crystal	space group	system	observed	theory	remark	calculated band gap [eV]
potassium hexachlorotitanate	P2_1/c	-	-	DFT (PBEsol)	-	2.2
tin selenide	Fm-3m	lattice parameters set to GeSe values	unstrained SnSe (orthorhombic GeS type, Pnma): band gap = 0.9 eV	RPBE	doubtful: the k-points may have missed a band edge, or a crossing of bands	0.3
Be2NiAgAl2	Pm	at 12 GPa	-	LAK	-	0.0
Y2CdZrO6	P2_1/c	uniaxially strained by -3% along [100]	-	DFT-LDA	-	2.1
AlMoGeN	P-6m2	pressurized to 1.5 GPa	-	rev-vdW-DF2	-	0.0
BiSbTe3	Pmc21	+1.6% biaxial strain in the (001) plane	-	HSE06@PBE	-	0.8
MgCu2	I4/mmm	ε = +3% along [100], all other strain components zero	unstrained MgCu2 (Fd-3m): band gap = 0 eV (metallic, no gap)	r²SCAN+rVV10	-	0.0
MnSnCl6	R3	+3% biaxial strain in the (0001) plane, other dimensions held	-	DFT (r2SCAN)	-	1.8